{"formula": "Pu2C3-type C3La2", "case": "-1% [111] uniaxial strain", "xc": "PBE", "distance from carbon to the closest atom in its first coordination shell [Å]": 1.331, "largest C–ligand distance in the first coordination shell [Å]": 1.331}
{"formula": "NiMn2SnO6", "sg": "R3", "xc": "BLYP", "remark": "not the ground state", "magnetic moment [μB per atom]": 0.94}
{"formula": "CdHgSe2", "sg": "P3m1", "case": "+1% biaxial strain in the (0001) plane, other dimensions held", "xc": "HSE06", "calculated direct band gap [eV]": 0.546}
{"formula": "S5SeSn3", "sg": "P3m1, No. 156", "case": "-1.5% (0001) biaxial strain", "xc": "PBE0@PBE", "calculated band-gap energy [eV]": 2.02}
{"formula": "GaN", "sg": "P-6m2", "xc": "PET-OMat-S (machine-learned potential)", "V/N [A^3/atom]": 10.3, "measured": "GaN (P63mc): volume 11.52 Å³/atom (diffraction)"}
{"formula": "HfZr2VN4", "sg": "P4mm", "case": "+2% biaxial strain in the (001) plane, other dimensions held", "xc": "MACE-MPA-0 (machine-learned potential)", "E_strained − E_unstrained [meV per atom]": 15.84, "average in-plane stress (tensile positive) [GPa]": 10.46}
{"formula": "ordered W0.5Mo0.5S1.5Se0.5", "sg": "P3m1, No. 156", "case": "-0.5% (0001) biaxial strain", "xc": "GFN1-xTB (tight binding)", "remark": "doubtful: it relaxed to a cell whose proportions differ from the given one's by over 8%", "E_strained − E_unstrained [meV per atom]": 0.563, "average in-plane stress (tensile positive) [GPa]": -1.035}
{"formula": "ordered Cd0.5Zn0.5O", "sg": "Cm, No. 8", "case": "-1% (001) biaxial strain", "xc": "PBEsol", "V/N [A^3/atom]": 13.8}
{"formula": "TlBiS2", "sg": "R-3m", "xc": "SevenNet-l3i5 (machine-learned potential)", "softest optical mode frequency at q = 0 (negative if unstable) [cm^-1]": 37.93}
{"formula": "Pb3Sn", "sg": "R3m, No. 160", "xc": "PBE", "elastic Debye temperature θD [K]": 119.5}
{"formula": "Fe2S2Se", "case": "2D sheet", "xc": "PBE", "remark": "not the ground state", "avg. NN distance rNN [Å]": 2.155, "thickness between the outermost atoms [Å]": 6.079, "unit-cell parameter a [Å]": 3.427, "⟨dNN⟩ (Fe site, 4-fold coordination) [Å]": 2.160}
{"formula": "S2Zr", "case": "2D sheet, +0.75% in-plane biaxial strain", "xc": "GFN1-xTB (tight binding)", "softest optical mode frequency at q = 0 (negative if unstable) [cm^-1]": 157.8}
{"formula": "BN", "sg": "P-6m2, No. 187", "xc": "non-SCC DFTB (tight binding)", "V/N [A^3/atom]": 7.7, "measured": "BN (F-43m): volume 5.91 Å³/atom (diffraction)"}
{"formula": "ordered Hf0.5Ti0.5TaSi2", "sg": "Pmmm, No. 47", "case": "external pressure of 10 GPa", "xc": "LDA", "V/N [A^3/atom]": 14.4}
{"formula": "Ga2MnRu", "sg": "P4/mmm, No. 123", "xc": "PET-OMat-S (machine-learned potential)", "shear modulus (VRH average) [GPa]": 46.95, "modulus of elasticity (Hill average) [GPa]": 124.2, "elastic stiffness c11 [GPa]": 162.4, "elastic stiffness c12 [GPa]": 77.43, "elastic stiffness c13 [GPa]": 102.1, "elastic stiffness c33 [GPa]": 162.5}
{"formula": "InBNP", "sg": "P3m1", "case": "-1.6% biaxial strain in the (0001) plane", "xc": "PET-MAD-S 1.6+D3(BJ) (machine-learned potential)", "softest optical mode frequency at q = 0 (negative if unstable) [cm^-1]": 133.1}